Calculated properties

- rhombohedral lanthanum aluminum oxide: r2SCAN meta-GGA ε(0) 26.9; vs expt.: static permittivity 26.4 (perovskite, single crystal, capacitance)
- C-type promethium sesquioxide: r2SCAN meta-GGA ε(0) 14.1
- LiSbS2 in #15: r2SCAN meta-GGA ε(0) 76.4
- KBiO2 in #15: r2SCAN meta-GGA ε(0) 12.4
- ordered CuAlTe0.5Se1.5 in #5: r2SCAN meta-GGA ε(0) 9.3
- LaWBO6 in #4: r2SCAN meta-GGA ε(0) 13.7
- BaLaAuTeSe2 in #63: r2SCAN and r2SCAN+rVV10 ε(0) 16.0
- NaFe(SO4)F·2H2O in P21/m: r2SCAN+U and HSE06 ε(0) 7.6
- Nb2Ru3Sn2 in #160: r2SCAN meta-GGA ε(0) 57.7
- CaAg2TiS4 in #121: r2SCAN meta-GGA ε(0) 10.3
- Ba2Mn(OH)6 in P21/c: r2SCAN+U and HSE06 ε(0) 14.1
- Y2SiO5 in P21/c: r2SCAN meta-GGA ε(0) 13.1; vs expt.: Y2SiO5 (C2/c): static permittivity 11.47 (greatest principal value, infrared generalized ellipsometry)
- Ba3Al2N4 in #52: r2SCAN meta-GGA ε(0) 28.7
- ZnNi2WO6 in R3: r2SCAN+U and HSE06 ε(0) 18.9
- Zn2Sn3O8 in #12: r2SCAN meta-GGA ε(0) 9.8
- low-temperature argyrodite Li6AsS5I: r2SCAN meta-GGA ε(0) 7.7
- BaYAgSe3 in #63: r2SCAN and r2SCAN+rVV10 ε(0) 15.1
- α-germanium monoselenide in #62: r2SCAN and r2SCAN+rVV10 ε(0) 19.1
- beta-K2SO4-type thallium(I) selenate: r2SCAN meta-GGA ε(0) 21.5
- LiMnP3O9 in #19: r2SCAN+U and HSE06 ε(0) 6.9
- Ba2YScS5 in Cmc21: r2SCAN and r2SCAN+rVV10 ε(0) 14.5
- Ba2Zn2B6O13 in #2: r2SCAN meta-GGA ε(0) 9.0
- CuMg3O4 in #65: r2SCAN and HSE06 ε(0) 11.8
- AgInAl4Te8 in #5: r2SCAN and r2SCAN+rVV10 ε(0) 10.2